DFT results

At the DFT-PBEsol level, intermetallic Ca2LiGa3Al4 (space group #115) shows a V/N of 19.6 Å^3/atom.

According to r2SCAN+rVV10, ordered WPbS2.5Se1.5 (space group #156) (P = 0.5 GPa) has a V/N of 22.0 Å^3/atom.

In experiments on MoO3 (Pnma), the volume is 12.69 Å³/atom (diffraction). At the rev-vdW-DF2 level, molybdic oxide-II (space group #11) shows a V/N of 12.8 Å^3/atom.

At the DFT-PBEsol level, Sc4Pt3Zn (space group P4/mmm) shows a V/N of 17.4 Å^3/atom.

According to DFT-PBEsol, aluminium monoselenide (space group #58) has a V/N of 26.2 Å^3/atom.

At the DFT (LDA) level, intermetallic MnIr3Al2 (space group #164) (parallel magnetic moments) shows a V/N of 13.2 Å^3/atom.

At the DFT-r2SCAN level, Ti2In3 (space group P4/m) shows a V/N of 19.7 Å^3/atom.

At the PBEsol+D3(BJ) level, tin zinc sulfide (SnZnS2) (space group #156) shows a V/N of 21.6 Å^3/atom.

According to vdW-DF2, ordered Hf0.5Ti0.5GeO4 (space group #82) has a V/N of 10.7 Å^3/atom.

At the DFT-r2SCAN level, strontium ruthenium sulfide (SrRu2S6) (space group #162) shows a V/N of 19.0 Å^3/atom.

At the SevenNet-0+D3(BJ) (machine-learned potential) level, BiTiBaNaO6 (space group #216) ((001) biaxial strain, ε = -1%) shows a V/N of 13.4 Å^3/atom.

According to DFT-PBEsol, CuGaC4N4 (space group P-43m) has a V/N of 19.5 Å^3/atom.

At the DFT-r2SCAN level, Fr2AsOF5 (space group #107) ([110] axis strained uniaxially by -0.8%) shows a V/N of 21.8 Å^3/atom.

According to DFT-r2SCAN, ordered Ta0.875Nb0.125 (space group #47) has a V/N of 18.1 Å^3/atom.

According to rVV10, Pd2SeS3 (space group P21) (-0.8% biaxial strain in the (001) plane) has a V/N of 20.5 Å^3/atom.

According to DFT-PBEsol, intermetallic Cu2RhAl3 (space group #123) has a V/N of 13.1 Å^3/atom.

At the DFT-r2SCAN level, lead mercury telluride (Pb3HgTe4) (space group #215) shows a V/N of 45.0 Å^3/atom.

At the DFT-PBEsol level, intermetallic MnAg5 (space group #38) (remark: not the ground state) shows a V/N of 16.4 Å^3/atom.

At the DFT-r2SCAN level, cubic perovskite BaMoO3 (space group Pm-3m) shows a V/N of 13.2 Å^3/atom.

At the DFT-PBEsol level, TaZr3Sb2As2 (space group #187) shows a V/N of 21.1 Å^3/atom.

According to DFT-r2SCAN, intermetallic TaTi2Mo3 (space group #139) has a V/N of 16.0 Å^3/atom.

Experiment gives unstrained WO3 (P6/mmm) a volume of 14.99 Å³/atom (diffraction). According to DFT-HSE06, hexagonal tungstic oxide (space group #191) ((11-20) biaxial strain, ε = +2%) has a V/N of 15.4 Å^3/atom.

According to DFT (LDA), C4F6 (space group R-3m) (at 4.5 GPa) has a V/N of 10.1 Å^3/atom.

According to DFT-PBEsol, fergusonite lutetium orthoniobate (space group #15) ([010] axis strained uniaxially by -2%) has a V/N of 11.6 Å^3/atom.